compound, symmetry, case, method, volume per atom [Å³ per atom], expt.
Hf2B, R-3m, -, PBEsol, 15.8, -
PdNb5, P4/mmm, -, r2SCAN, 17.5, -
TaNbPt, Fmmm, -, SevenNet-0 (machine-learned potential), 17.6, -
ZrTaV2Ge2, P4mm, -, PBEsol, 15.7, -
SrIrO3, Cmcm, -, HSEsol, 11.9, -
Ge, P43212, -, LDA, 20.3, volume 20.45 Å³/atom (diffraction)
Au2Ga, I4/mmm, -, PBEsol, 16.7, Au2Ga (Cmc21): volume 16.81 Å³/atom (diffraction)
NiO, P42/mmc, -, MACE-MPA-0 (machine-learned potential), 11.0, NiO (Fm-3m): volume 9.08 Å³/atom (diffraction)
Pb5SnS6, P4/mmm, -, LDA, 24.2, -
HgBeSiGeAs4, I-4, "m/n superlattice, m = 1, n = 1", MACE-MPA-0 (machine-learned potential), 22.6, -
Y2SeSF2, P2/m, "m/n superlattice, m = 1, n = 1", PET-MAD-S 1.6 (machine-learned potential), 20.3, -
NiCoTa4, Cmmm, "m/n superlattice, m = 2, n = 2", PBEsol, 15.1, -
SrSbO2Br, P2_1/m, -, HSE06, 22.6, -
Cr2V5Nb5, Pmma, "m/n superlattice, m = 2, n = 2", PBEsol, 14.6, -
AlGaZn2, C2/m, -, r2SCAN, 15.5, -
SnCdCuAgSe2S2, C2, "m/n superlattice, m = 1, n = 1", PBEsol, 23.8, -